Computed values

formula  space group  case  functional  remark  result  observed
LuTaO4 (lutetium tantalate)  P-4m2, no. 115  at 6 gigapascals  optB88-vdW  -  cell volume per atom 10.9 Å3/atom  LuTaO4 (P2/c) at ambient pressure: volume 11.92 Å³/atom (diffraction)
ordered AlSe0.5S0.5  -  2D form, strained +6% along both in-plane axes  RPBE  -  E_vac − E_CBM 3.92 eV  -
ordered Ga0.5Al0.5N  P3m1, no. 156  +2% isotropic strain within the (0001) plane  PET-OMat-S (machine-learned potential)  -  cell volume per atom 11.5 Å3/atom  -
CoPt2Ni  Pmmm, no. 47  -1.5% isotropic strain within the (001) plane  AM05  -  electronic density of states near the Fermi level (within about 0.2 eV) 1.202 states/eV per atom; Fermi-surface average of vF 3.096 10⁵ m/s; degree of spin polarisation around EF -39.80 %; maximum local spin moment 1.812 Bohr magnetons  -
HfTa5C6  P-3m1, no. 164  -  PET-OMAD-S (machine-learned potential)  -  second-order elastic constant C44 214.1 GPa  -
Li2BiSbO6  P4/m, no. 83  -  DFT-PBE  -  cell volume per atom 12.5 Å3/atom  -
NbWTe4  -  2D form, strained +1.5% along both in-plane axes  BLYP  -  computed energy band gap 0.00 eV  -
PdSeS  P2_1/c, no. 14  -  rev-vdW-DF2  -  Hill-averaged shear modulus GH 23.62 GPa; E_Hill 61.38 GPa; ν (Hill average) 0.299; aggregate compressional wave velocity VP 3.705 km/s; transverse wave speed cT in a polycrystalline solid 1.982 km/s; θD from elastic constants 242.7 K  -
CsPt2Se3  R-3m  -0.5% biaxial strain in the (0001) plane  HSE06@PBE  -  computed energy band gap 1.76 eV  -
Cu2ScGaO4  P-3m1, no. 164  -  DFT-PBE  -  second-order elastic constant C33 391.4 GPa; second-order elastic constant C44 25.72 GPa; ν (Hill average) 0.340; aggregate compressional wave velocity VP 6.301 km/s; transverse wave speed cT in a polycrystalline solid 3.106 km/s; θD from elastic constants 449.3 K  -
CeB6  Pm-3m  -  DFT-PBEsol  -  cell volume per atom 9.8 Å3/atom  volume 10.16 Å³/atom (338 K, diffraction)
wurtzite CdTe  P63mc  +0.8% biaxial strain in the (0001) plane  Stillinger-Weber (force field)  without LO-TO splitting  highest-frequency Γ mode without LO–TO splitting 168 cm-1  unstrained CdTe (F-43m): highest zone-centre phonon 141 cm⁻¹ (Raman scattering)
ordered W0.5Mo0.5N  Pmm2, no. 25  -  r²SCAN+rVV10  -  electronic density of states near the Fermi level (within about 0.2 eV) 0.507 states/eV per atom; Fermi-surface average of vF 5.495 10⁵ m/s  -
NaAu2  Fd-3m, no. 227  -1.5% isotropic strain within the (001) plane  DFT (r2SCAN)  -  DOS(EF) 0.225 states/eV per atom; elastic strain energy 2.893 meV/atom; average in-plane stress (tensile positive) -1.589 GPa  -
Rh2S3 (rhodium sesquisulfide)  R-3c, no. 167  -  vdW-DF  -  cell volume per atom 17.7 Å3/atom  Rh2S3 (Pbcn): volume 15.54 Å³/atom (diffraction)
ordered BaZr0.5Ti0.5O3  Amm2, no. 38  -2% isotropic strain within the (100) plane  PET-MAD-S 1.6+D3(BJ) (machine-learned potential)  without LO-TO splitting  highest-frequency Γ mode without LO–TO splitting 675 cm-1  -
BaPb2Sn3O9  P4/mmm, no. 123  -  DFT-PBEsol  -  average electron effective mass 0.22 m_0  -
Rb4PtPdF12  R-3m, no. 166  -2.4% equibiaxial strain in (0001), other strain components zero  rev-vdW-DF2  -  elastic strain energy 3.665 meV/atom; average in-plane stress (tensile positive) -1.478 GPa  -
Pb3Si3C2  P3m1, no. 156  -  DFT (LDA)  -  electronic density of states near the Fermi level (within about 0.2 eV) 0.351 states/eV per atom  -
AgNi2Al  P3m1, no. 156  -  DFT-PBE  -  cell volume per atom 13.6 Å3/atom  -
L12 MnZn3  Pm-3m  on the lattice of TiZn3  DFT-PBEsol  -  net magnetic moment μ 0.70 Bohr magnetons per atom  -
KCoO2  Cmme, no. 67  -2% isotropic strain within the (110) plane  DFT-PBEsol  -  net magnetic moment μ 0.00 Bohr magnetons per atom  -
Zr2Nb3N5  R-3m  -  MACE-MPA-0 (machine-learned potential)  -  heat of formation -1.28 eV atom⁻¹  -
ZrPdGe2Si2  C2, no. 5  -  MACE-MPA-0 (machine-learned potential)  -  lowest zone-centre optic mode frequency (negative when imaginary) -69.98 cm-1  -
TiTaWN3  Pm, no. 6  -  rev-vdW-DF2  -  heat of formation -1.36 eV atom⁻¹  -
Sr2TlAsI2  P-6m2, no. 187  -  DFT (r2SCAN)  -  heat of formation -1.37 eV atom⁻¹  -
Mg3CdZn2O6  Cm  +2% biaxial strain in the (001) plane, other dimensions held  DFT-PBE  -  average electron effective mass 0.24 m_0  -
ordered Zn0.5Hg0.5Te  R3m, no. 160  -2% isotropic strain within the (0001) plane  DFT (LDA)  without LO-TO splitting  highest-frequency Γ mode without LO–TO splitting 184 cm-1  -
cubic perovskite YRh3B  -  +3% isotropic strain within the (110) plane  DFT-PBE  -  cell volume per atom 15.5 Å3/atom  unstrained YRh3B (Pm-3m): volume 14.44 Å³/atom (diffraction)
In  R-3m  -  DFT-PBE  -  theoretical density 6.826 g/cm³; mean nearest-neighbour distance 3.237 Å; a-axis length 3.607 Å; c 7.435 Å; mean bond length between the In site and its 3 nearest neighbours 3.237 Å  In (distorted ccp, I4/mmm): density 7.31 g/cm³
3C-silicon carbide  F-43m, no. 216  -  DFT (r2SCAN)  doubtful: it includes the strain energy of another functional's geometry  relative energy vs. the R3m polymorph -522.3 meV/atom  -
antipolar orthorhombic hafnia  -  -0.8% isotropic strain within the (100) plane  SevenNet-0 (machine-learned potential)  -  elastic strain energy 1.133 meV/atom; average in-plane stress (tensile positive) -1.920 GPa  -